First-principles data

1. AsGa<sub>4</sub>In<sub>3</sub>N<sub>6</sub> (Cm): r2SCAN density of states within about 0.4 eV of the Fermi level 0.042 states/eV per atom
2. C<sub>12</sub>H<sub>30</sub>I<sub>4</sub>N<sub>2</sub> (C2/m): r2SCAN (remark: without LO-TO splitting) top optical phonon 3177 cm-1; vs measured: highest zone-centre phonon = 3011 cm⁻¹ (ATR infrared)